First-principles data

With MS2, we obtain for intermetallic Ag2CuSn (P-6m2) (at p = 4 GPa) a density of states within about 0.2 eV of the Fermi level of 0.327 states/eV per atom.
Calculations on YGa2Al3N6 (Cm) with HSE06+D3(BJ)-ATM yield a calculated band gap of 3.69 eV.
With GGA-PBE, we obtain for Ge5SnN8 (Pm) a volume of 13.4 Å³ per atom.
Calculations on hexagonal tungsten mononitride (P-6m2) with GGA-PBE yield a volume of 10.4 Å³ per atom. In the lab, it shows a volume of 10.23 Å³/atom (diffraction).
Calculations on ε-Ag3Sn (Pmmn) (-0.75% (001) biaxial strain) with PET-OMAD-S (machine-learned potential) yield a volume of 18.0 Å³ per atom. As measured, unstrained Ag3Sn (Pmmn) has a volume of 18.49 Å³/atom (diffraction).
Calculations on Al8Te3Se3S2 (Pm) with PBE+D3 yield a calculated smallest direct gap of 0.959 eV.
Calculations on GaAlN2 (P3m1) (+1% biaxial strain in the (11-20) plane) with GGA-PBEsol yield a lattice constant a of 3.165 Å, a lattice constant c of 5.147 Å, a density of 4.676 g/cm³, a mean distance to the nearest neighbour of 1.918 Å, a shortest distance from N to its first shell of neighbours of 1.911 Å and a longest distance from N to its first shell of neighbours of 1.973 Å.
With r²SCAN, we obtain for HfTiW4 (F-43m) a density of states within about 0.2 eV of the Fermi level of 0.378 states/eV per atom.
With PBE+D3(BJ), we obtain for Mo2SSe2Te (P3m1) (ordered P3m1 structure with 31% unlike-atom pairs) a calculated band gap of 0.44 eV.
With LDA, we obtain for Sr2BiNbO6 (strontium bismuth niobium oxide) (P4/mmm) (remark: doubtful: it includes the strain energy of another functional's geometry) a formation energy of -2.61 eV per atom.
Calculations on lanthanum oxytelluride (I4/mmm) (lattice fixed to that of Gd2O2Te) with GGA-PBE yield a mean distance to the nearest neighbour of 2.553 Å and a mean distance from the La site to its 4 nearest neighbours of 2.335 Å.
Calculations on MnP-type tungsten phosphide (at p = 12 GPa) with GGA-PBE yield a volume of 14.0 Å³ per atom. Experiment gives WP (Pnma) at ambient pressure a volume of 14.39 Å³/atom (diffraction).
With GGA-PBE, we obtain for RuSi2 (Fm-3m) (on the lattice of CoSi2) a lowest optical phonon at the zone centre (negative if imaginary) of 379.2 cm⁻¹.
With LDA, we obtain for H4SnN2F2 (C2/m) an electron effective mass of 0.39 electron masses.
With GGA-PBE, we obtain for sodium iridate (C2/m) (+0.75% uniaxial strain parallel to [100]) a lattice constant a of 5.581 Å, a lattice constant b of 9.545 Å, a lattice constant c of 5.635 Å, a density of 6.722 g/cm³, a mean distance to the nearest neighbour of 2.142 Å and a shortest distance from Ir to its first shell of neighbours of 2.057 Å. When Na2IrO3 (monoclinic honeycomb, C2/m) is measured, a = 5.427, b = 9.395, c = 5.614 Å (single crystal, x-ray diffraction, on the paper's own axes).
With r2SCAN+SOC, we obtain for a sheet of TiS2 (on the lattice of TiSe2) an electron affinity of 5.74 eV.
Calculations on Mo2SSe3 (Imm2) (-1% (010) biaxial strain) with GFN1-xTB (tight binding) (remark: doubtful: it relaxed to a cell whose proportions differ from the given one's by over 8%) yield an electron effective mass of 0.91 electron masses.
Calculations on TiMo2N3 (titanium molybdenum nitride) (P63/mmc) with GGA-PBE yield a density of 7.851 g/cm³, a mean distance to the nearest neighbour of 2.157 Å, a lattice constant a of 2.859 Å and a lattice constant c of 16.84 Å.
Calculations on V4Ni4PbSi3 (P-43m) with MACE-MPA-0 (machine-learned potential) yield a formation energy of -0.13 eV per atom.
With PET-OMat-S (machine-learned potential), we obtain for VTiGe2 (vanadium titanium germanide) (Immm) a shear modulus (Hill average) of 40.22 GPa, a Young's modulus (Hill average) of 109.2 GPa and a highest zone-centre vibration of the computed cell of 323.2 cm⁻¹.
With r²SCAN, we obtain for polar orthorhombic zirconia an energy relative to the fluorite structure of -39.40 meV/atom.
With r2SCAN+rVV10, we obtain for δ-gallium selenide (P63mc) a formation energy of -0.68 eV per atom. When GaSe (phase not stated) is measured, the formation enthalpy is -35 kcal/mol (298 K, combustion calorimetry).
Calculations on Mn2Fe4CdPb (R-3m) (on the lattice of Mn2Fe4CdGe) with TPSS yield a magnetic moment of 1.54 μB per atom.
With GLLB-SC, we obtain for rubidium aluminate (Fd-3m) (remark: doubtful) a hole mass (harmonic mean over directions) of 1.595 m_e.